First-principles data

ZrAl in P4/mmm, -0.8% uniaxial strain along [001] / EAM (force field) / volume: 20.9 Å³/atom
rock-salt InSb in Fm-3m / PBEsol / volume: 27.5 Å³/atom [experiment: InSb (F-43m): volume 33.85 Å³/atom (diffraction)]
orthorhombic iron(III) titanate (Fe₂TiO₅) in Cmcm, biaxially strained by +1.5% in the (100) plane / PBEsol / volume: 11.4 Å³/atom [experiment: unstrained Fe2TiO5 (Cmcm): volume 11.32 Å³/atom (diffraction)]
trigonal TiMo₂AlCo₈ in P3m1 / EAM (force field) / volume: 13.1 Å³/atom